DFT results

Au4V in C2/m, #12 was studied in HSE06, where its mean density of states in a window of roughly ±0.4 eV centred on EF equals 0.222 states/eV per atom and its maximum site-projected spin moment equals 2.566 Bohr magnetons. Measurements on Au4V (I4/m) find an ordered moment of 1 μB (for V, pulsed-field magnetization).